DFT results

Q: What does PBE+D3(BJ) give for a nanosheet of TiSn2Se6 (space group C2/m) (thickness of 2 layers)?
A: The average nearest-neighbor distance ⟨dNN⟩ is 2.632 angstrom, the thickness between the outermost atoms is 9.363 angstrom and the average layer-to-layer distance is 5.985 angstrom.

Task: estimate the GGA-PBE result for a neutral O vacancy (next to 3 Mg and 3 Zn) in Mg3Zn2O5 (space group C2/m) (30-atom cell, from the pure elements).
Answer: ΔEf 4.83 eV

Q: What does DFT-LDA give for bismuth chloride (BiCl3) (space group Pm-3m)?
A: The atomic volume is 38.6 Å³/atom.
In the lab, BiCl3 (Pna21) shows a volume of 27.58 Å³/atom (diffraction).

Task: estimate the r²SCAN result for the (001) surface of Na4ZnCdS4 (space group I222) (16.3 Å film).
Answer: electron affinity 2.32 eV

Task: estimate the HSE06@PBE result for a (001) slab of rock salt lead telluride (space group Fm-3m) (19.3 Å thick film).
Answer: electron affinity 3.47 eV
Measurements on PbTe (cubic, Fm-3m) find an electron affinity of 4.6 eV (298 K).

Q: What does r2SCAN+D3(BJ) give for N at the O position in α-quartz germania (dopant: N, 16.7%)?
A: The calculated energy separation between the highest filled and lowest empty states is 1.737 eV.

Task: estimate the GGA-PBE result for a (010) slab of ScNbSi2 (space group Pmc21) (15.6 Å thick film).
Answer: electron work function 3.72 eV

Q: What does HSE give for Gd2LuScO6 (space group P21/c)?
A: The calculated energy band gap is 6.27 eV.

Q: What does PET-MAD-S 1.6 (machine-learned potential) give for the (010) surface of Mo2GeSi3 (space group Amm2) (9.1 Å film)?
A: The surface energy σ is 2.00 J m-2.

Task: estimate the GGA-PBE result for a nanosheet of Sb2As2P3I3.
Answer: ΔHf -0.04 eV per atom

Q: What does MACE-MPA-0 (machine-learned potential) give for RhCo (space group P-6m2)?
A: The atomic volume is 12.9 Å³/atom.

Task: estimate the PET-OMat-S (machine-learned potential) result for YTh3P8 (space group Pm).
Answer: GH 56.20 GPa, isotropic Young's modulus in the Voigt–Reuss–Hill (VRH) scheme 140.5 GPa, maximum zone-centre phonon frequency ω_max of the modelled cell 338.0 cm^-1, Voigt-Reuss-Hill Poisson ratio ν_VRH 0.250, speed of sound (longitudinal, polycrystalline) 4.995 km/s and polycrystalline transverse sound velocity 2.882 km/s